monoclinic Cu$_{2}$ZnSiSe$_{2}$S$_{2}$ [C2] / r2SCAN / calculated band gap E$_{g}$: 1.24 eV
rhombohedral DyScSb$_{2}$ [R-3m] / r2SCAN+rVV10 (remark: 4f levels left out) / calculated band gap E$_{g}$: 0.00 eV
LaY3Ge3 [R3c] / HSEsol / calculated band gap E$_{g}$: 0.00 eV
Rb2HfO3 [Cmcm] / r2SCAN0 / calculated band gap E$_{g}$: 6.21 eV
tetragonal Ti$_{3}$GeO$_{8}$ [P-4m2] / HSE06+D3 / calculated band gap E$_{g}$: 3.68 eV
cubic Dy$_{3}$Cu$_{3}$Sb$_{4}$ [I-43d] / HSE06 (remark: 4f levels left out) / calculated band gap E$_{g}$: 0.60 eV
cubic Ag$_{4}$Hf$_{3}$S$_{8}$ [P4$_{3}$32] / HSE06 / calculated band gap E$_{g}$: 2.20 eV
tetragonal copper aluminum telluride [P-4m2] / DD-r2SCANH with spin-orbit coupling / calculated band gap E$_{g}$: 1.61 eV; vs experiment: CuAlTe2 (I-42d): band gap = 2.18 eV (single crystal, 80 K, absorption edge from transmission and reflection)
HgIn2Te4 [P212121] / HSE06 / calculated band gap E$_{g}$: 1.15 eV; vs experiment: HgIn2Te4 (phase not stated): band gap = 0.9 eV (indirect)
Cd3In [Pm-3m] / r2SCAN+rVV10 / calculated band gap E$_{g}$: 0.00 eV
monoclinic Al$_{2}$Si$_{2}$O$_{7}$ [C2/c] / HSE06 / calculated band gap E$_{g}$: 7.17 eV
rhombohedral Zr$_{5}$NbN$_{5}$H$_{2}$ [R3m] / r2SCAN / calculated band gap E$_{g}$: 0.00 eV
Cs3NdSb2O6 [P-3m1] / HSE06 (remark: 4f levels left out) / calculated band gap E$_{g}$: 3.94 eV
orthorhombic YTh$_{3}$N$_{5}$ [Cmcm] / PBEsol / calculated band gap E$_{g}$: 0.30 eV
cubic VMnRuSi [F-43m] / r2SCAN / calculated band gap E$_{g}$: 0.00 eV
monoclinic TeS$_{4}$O$_{14}$ [P2$_{1}$/c] / HSE06 / calculated band gap E$_{g}$: 5.19 eV
monoclinic BiAuO$_{2}$ [P2$_{1}$/m] / r2SCAN / calculated band gap E$_{g}$: 1.31 eV
rhombohedral SnGeTe$_{2}$ [R3m] / r2SCAN+rVV10 / calculated band gap E$_{g}$: 0.44 eV
trigonal BeB$_{23}$As$_{23}$Te [P3m1] / HSE06 / calculated band gap E$_{g}$: 1.47 eV
tetragonal ErReO$_{5}$ [I-4] / PBE0 (remark: 4f levels left out) / calculated band gap E$_{g}$: 5.11 eV
monoclinic Hf$_{4}$WO$_{11}$ [C2] / HSE06 / calculated band gap E$_{g}$: 4.83 eV
tetragonal Na$_{5}$Pr$_{4}$Ge$_{4}$O$_{16}$F [I-4] / HSE06 (remark: 4f levels left out) / calculated band gap E$_{g}$: 5.58 eV
hexagonal Na$_{2}$LiTaNb$_{2}$O$_{6}$ [P6$_{3}$/mmc] / r2SCAN / calculated band gap E$_{g}$: 1.72 eV
orthorhombic CaPtRh$_{2}$O$_{6}$ [Cmmm] / r2SCAN / calculated band gap E$_{g}$: 0.00 eV